Formula; Space group; System; Functional; Result; experiment
AuCuZn2; Pmmn; -0.8% biaxial strain in the (001) plane; HSEsol; average DOS within approximately ±0.2 eV of the Fermi level 0.202 states/eV per atom; -
gold trichloride; P21/c, #14; under 0.5 GPa; B1WC; calculated minimum direct band gap 2.451 eV; -
Hf2Mn; I4/mmm, #139; -; PET-OMat-S (machine-learned potential); average volume per atom 17.9 Å³ per atom; -
AlO6ScZn3; R3m, #160; -2.25% biaxial strain parallel to (11-20); r2SCAN; "strain energy 9.756 meV per atom; mean biaxial stress (tension positive) -5.959 GPa"; -
1T-hafnium(IV) selenide; P-3m1, #164; -; B1WC; calculated minimum direct band gap 2.292 eV; smallest direct gap = 2.02 eV (1T, reflectivity)
ordered Ba0.5Ca0.5HfO3; Fm-3m, #225; keeping the BaSrHf2O6 lattice; r2SCAN; effective mass of electrons 0.51 mₑ; -
NaLi5S6; R32; -; SevenNet-0 (machine-learned potential); bulk modulus B 32 GPa; -
Ba2AsH; P4/nmm; -; GW (G₀W₀@HSE06); calculated minimum direct band gap 1.590 eV; -
B8NbV7; C2, #5; +3% biaxial strain parallel to (001); LAK; average DOS within approximately ±0.4 eV of the Fermi level 0.362 states/eV per atom; -
defect chalcopyrite mercury gallium telluride; -; -; PBE0@PBE; calculated bandgap energy 1.97 eV; -
CuPd6; R-3, #148; -; PBEsol+SOC; average DOS within approximately ±0.2 eV of the Fermi level 1.804 states/eV per atom; -
niobium metal; Fd-3m, #227; -; r2SCAN; average volume per atom 18.7 Å³ per atom; Nb (Im-3m): volume = 18.07 Å³/atom (diffraction)
ordered Ba0.5Sr2.5Au2Zn2As4; C2/m, #12; under 0.5 GPa; r2SCAN; "a-axis length 32.54 angstrom; b 4.409 angstrom; lattice parameter c 7.642 angstrom; D_calc 6.930 g/cm^3; average nearest-neighbor distance ⟨d_NN⟩ 2.732 angstrom; minimum first-shell distance around Au 2.519 angstrom"; -
C10H10Br4N2Pt; C2/m, #12; under +4.5% shear between [001] and [010]; rev-vdW-DF2; calculated minimum direct band gap 0.535 eV; -
ordered Hf0.5Zr0.5Si; P4/mmm, #123; under uniaxial strain of +3% in the [100] direction; SevenNet-l3i5 (machine-learned potential); average volume per atom 19.6 Å³ per atom; -
Pb3AsO4F3; P1; -; HSE06; calculated minimum direct band gap 4.987 eV; -